[DFT (PBEsol)] Cs2Rb6Te3Se (space group Fmm2): hole effective mass m_h* harmonically averaged over directions = 1.966 m0, G_VRH = 5.37 GPa, Hill-averaged Young's modulus = 14.15 GPa, highest zone-center phonon frequency of the computed cell = 93.32 1/cm, alloy formation enthalpy from the P-4m2 parent compounds CsRb3Te2 and CsRb3Se2 = 4.182 meV/atom, Poisson's ratio ν_H in the Hill approximation = 0.317
[DD-r2SCANH] GaAl3N4 (space group C2/m): theoretical energy gap = 5.5 eV; vs expt.: Al0.75Ga0.25N (alloy, wurtzite, P63mc): band gap 5.25 eV (film, 300 K, deep-UV photoluminescence)
[hybrid DFT (HSE06)] MgTlBiCl6 (space group P312), +2.4% equibiaxial strain in (11-20): theoretical energy gap = 4.6 eV
[DFT (PBEsol)] CdZnS2 (space group I-42d): ⟨ε_∞⟩ = 6.274, n_∞ (orientational average) = 2.505